ordered Mg0.5Zn0.5Sc2O4 (F-43m, #216), +2.4% strain along the [001] axis, no transverse cell relaxation / DFT-r2SCAN / mean distance to the closest neighbouring atom 2.069 Å / shortest Sc–X distance (X in the first shell) 2.119 Å / maximum first-shell Sc–neighbour separation r_max 2.148 Å
CoGe (R-3m, #166), (11-20) biaxial strain, ε = -0.5% / PET-OMat-S (machine-learned potential) / E(ε) − E(0) 0.398 meV atom⁻¹ / mean in-plane stress (negative in compression) -0.980 GPa
Al7Mo6 (R-3m, #166) / EAM (force field) (remark: doubtful: it relaxed to a cell whose proportions differ from the given one's by over 8%; without LO-TO splitting) / maximum zone-center phonon frequency (no LO-TO splitting) 452 cm⁻¹
Ni2FeMn (C2/m, #12), [100] axis strained uniaxially by +2% / DFT-PBE (remark: not the ground state) / DOS within ~0.2 eV of EF 1.486 states/eV per atom / avg. Fermi velocity vF 2.234 10⁵ m/s / spin polarisation in the vicinity of the Fermi level 3.66 % / highest spin moment of any atom 2.155 Bohr magnetons / E(ε) − E(0) 3.719 meV atom⁻¹ / tension-positive uniaxial stress 5.474 GPa
LaBaAgTeO6 (F-43m, #216) / HSE06@PBE / calculated electronic band gap 2.28 eV
KSbO2 (C2/c) / DFT-PBE (remark: doubtful: it includes the strain energy of another functional's geometry) / formation enthalpy -1.37 eV/atom
orthorhombic Ba2SiO4 (Pnma, #62), (010) biaxial strain, ε = -1.5% / DFT-PBEsol / volume per atom 15.4 Å3/atom [measured: unstrained Ba2SiO4 (Pnma): volume 15.84 Å³/atom (diffraction)]
AlSn3 (P-6m2, #187) / DFT-PBE / DOS within ~0.2 eV of EF 0.551 states/eV per atom / avg. Fermi velocity vF 10.44 10⁵ m/s